First-principles data

We ran r²SCAN on TiGeO4 (space group Cmmm, No. 65) and found that its V/N is 9.9 Å^3/atom.
When SnGa2ZnN4 (space group Pm, No. 6) is calculated with HISS, the calculated band gap is 2.45 eV.
When AgSn (space group Cmmm) is calculated with r²SCAN (remark: doubtful), the DOS within ~0.2 eV of EF is 0.404 states/eV per atom.
When In2Sc2YN5 (space group R3m, No. 160) (uniaxial strain ε = +1% along [0001]) is calculated with r²SCAN, the hole effective mass (harmonic mean over directions) is 0.438 mₑ, the strain-induced change in total energy is 1.229 meV/atom and the uniaxial normal stress (compression negative) is 3.404 GPa.
When SnCuAg (space group I4/mmm, No. 139) is calculated with PET-MAD-S 1.6 (machine-learned potential), the V/N is 18.4 Å^3/atom.
We ran r²SCAN on Ni3Pt3GeSi2 (space group I-4m2, No. 119) and found that its DOS within ~0.2 eV of EF is 0.316 states/eV per atom.
We ran PBEsol on BiScSe3 (space group P21/m, No. 11) and found that its V/N is 27.1 Å^3/atom.
When InFe2Nb2 (space group P4/mbm, No. 127) is calculated with r²SCAN, the V/N is 15.3 Å^3/atom.
When GaNiPdPt (space group Pmmm, No. 47) is calculated with r²SCAN, the DOS within ~0.2 eV of EF is 0.593 states/eV per atom, the average Fermi velocity is 3.248 10⁵ m/s, the spin polarisation in the vicinity of the Fermi level is -59.39 % and the max. atomic spin moment ms is 0.671 μ_B.
We ran HSE06 on Mn2Ag2ZnO6 (space group R-3, No. 148) and found that its calculated band gap is 2.54 eV.
We ran MACE-MPA-0 (machine-learned potential) on Cd2Ni3Cu3 (space group Pmmm, No. 47) (lattice parameters set to Pt3Ni3Cd2 values) and found that its bulk modulus K is 71 GPa.
When SiGe5O12 (space group Cm, No. 8) (external pressure of 3 GPa) is calculated with PBEsol, the calculated band gap is 3.49 eV.
We ran HSE06 on NaK2GeOF5 (space group I4mm, No. 107) (biaxially strained by +2.25% in the (110) plane, cell otherwise fixed) and found that its calculated band gap is 5.23 eV.
We ran PET-MAD-S 1.6 (machine-learned potential) on Ag2CaGeS4 (space group I-42m, No. 121) and found that its lowest zone-center optical phonon frequency (negative if imaginary) is -38.55 1/cm.
When SnFeLaBaO6 (space group Pc, No. 7) (lattice parameters set to SrLaFeSnO6 values) is calculated with CAM-B3LYP, the max. atomic spin moment ms is 4.165 μ_B.
We ran SevenNet-l3i5 (machine-learned potential) on TiNiFe2Ir2Al2 (space group P-4m2) (remark: not the ground state) and found that its lowest zone-center optical phonon frequency (negative if imaginary) is 84.60 1/cm.
When Pt3Co (space group Cmmm, No. 65) is calculated with PET-OMat-S (machine-learned potential), the VRH shear modulus G is 81.79 GPa, the isotropic Young's modulus in the Voigt–Reuss–Hill (VRH) scheme is 217.9 GPa, the Voigt-Reuss-Hill Poisson ratio ν_VRH is 0.332, the isotropic aggregate VP is 4.225 km s⁻¹, the S-wave velocity of the polycrystalline material is 2.117 km s⁻¹ and the Debye temperature from elastic constants is 288.9 K.
When BiScMg (space group P4/nmm, No. 129) is calculated with PET-OMat-S (machine-learned potential), the VRH shear modulus G is 23.11 GPa, the isotropic Young's modulus in the Voigt–Reuss–Hill (VRH) scheme is 58.32 GPa, the stiffness matrix element C11 is 64.02 GPa, the stiffness matrix element C12 is 17.20 GPa, the stiffness matrix element C13 is 30.08 GPa and the stiffness matrix element C33 is 99.51 GPa.
We ran r²SCAN on VMnInF6 (space group P312, No. 149) and found that its net magnetization is 0.78 μB/atom.
We ran r²SCAN on K4CdZnSn2 (space group Cm) and found that its V/N is 36.6 Å^3/atom.
We ran LDA on Heusler AlCu2Ti and found that its ΔEf is -0.34 eV per atom.
We ran PBEsol on zinc metavanadate (space group Amm2, No. 38) and found that its static εr is 15.3. As measured, ZnV2O6 (C2/m) has a static permittivity of 14.6 (polycrystal, microwave dielectric measurement).
When GaAl2Co4Mn (space group Pmmm, No. 47) is calculated with mBEEF (remark: doubtful), the net magnetization is 0.59 μB/atom.
We ran rev-vdW-DF2 on ReVW2S8 (space group Imm2, No. 44) and found that its ΔEf is -0.96 eV per atom.
When AgHg4 (space group I4/m, No. 87) is calculated with SOGGA, the V/N is 20.6 Å^3/atom.
We ran PBEsol on In5AlAs4Sb2 (space group Pmm2) and found that its V/N is 29.3 Å^3/atom.
We ran r²SCAN on CdYbLi (space group P-6m2, No. 187) and found that its ΔEf is -0.24 eV per atom.
When Zn2Pd5Mg (space group I4/mmm, No. 139) is calculated with PBEsol, the lowest zone-center optical phonon frequency (negative if imaginary) is 113.7 1/cm.
When C2H5O3Re (space group P21/c, No. 14) (external pressure of 3 GPa) is calculated with HSE06+D3, the calculated band gap is 4.90 eV.
When BiMgBaF (space group P4/nmm, No. 129) is calculated with HSE06, the V/N is 26.9 Å^3/atom.
We ran HSE06+D3 on Se3S (space group C2) (C2 order with 50% unlike pairs) and found that its calculated band gap is 2.33 eV.
We ran HSE06 on BaSrMgS2I2 (space group Cmmm) and found that its V/N is 30.8 Å^3/atom.